SOGGA gives tetragonal Ga4 Mn1 Ni5 (P4/mmm, #123) (external pressure of 5 GPa) an average volume per atom of 11 A^3/atom.
PET-OMat-S (machine-learned potential) gives Pb3Hg2Se2Te3 (R3m) an average volume per atom of 31 A^3/atom.
MACE-MPA-0 (machine-learned potential) predicts that tetragonal Al2 Cu1 O4 (P-42m, #111) has an average volume per atom of 12 A^3/atom. In the lab, Al2 Cu1 O4 (Fd-3m) shows a volume of 9.33 Å³/atom (diffraction).
PET-MAD-S 1.6 (machine-learned potential) gives orthorhombic ordered Sn0.25Ge0.75S (Pmmm, #47) an average volume per atom of 21 A^3/atom.